Simulation summary

Mo2ReS3Se3, sheet, +1% biaxial strain in its plane
functional: DFT (PBE)
remark: doubtful
vacuum work function: 4.05 eV

hexagonal WVS4 (P-6m2), +1.5% biaxial strain in the (10-10) plane
functional: PBE+D3(BJ)
DOS near EF (about ±0.2 eV): 0.291 states/eV per atom
spin polarization near the Fermi level: -38.89 %
maximum site-projected spin moment: 0.634 μ_B
energy difference ΔE with respect to the unstrained lattice: 3.250 meV atom⁻¹
half-trace of the in-plane stress tensor (compression negative): 1.961 GPa

monoclinic In2AlN2As (Pm), -1.6% biaxial strain in the (010) plane
functional: DFT (r2SCAN)
DOS near EF (about ±0.4 eV): 0.072 states/eV per atom

cubic NbN (Fm-3m), on the lattice of ZrN
functional: DFT (PBEsol)
second-order elastic constant C44: 72.38 GPa
Poisson's ratio νH in the Hill approximation: 0.280
polycrystalline longitudinal elastic wave velocity vl: 6.550 km s⁻¹
polycrystalline transverse sound velocity: 3.619 km s⁻¹
Debye temperature from elastic constants: 527.2 K
lab value: unstrained NbN (Fm-3m): C44 = 117 GPa (295 K, neutron scattering), Poisson's ratio = 0.26 (sound velocity), Debye temperature = 363 K (calorimetric, heat capacity); unstrained NbN (hexagonal epsilon-NbN, P63/mmc): longitudinal speed of sound = 8.77 km/s (ceramic, 300 K, ultrasonic interferometry), transverse speed of sound = 4.91 km/s (ceramic, 300 K, ultrasonic interferometry)